r²SCAN run on Cr [#229] (remark: doubtful) finished: volume per atom = 11.2 Å3/atom; vs expt.: volume = 11.99 Å³/atom (diffraction)
GGA-PBEsol run on strontiofluorite (SrF2) finished: formation enthalpy = -3.94 eV/atom; vs expt.: formation enthalpy = -1215 kJ/mol (298 K)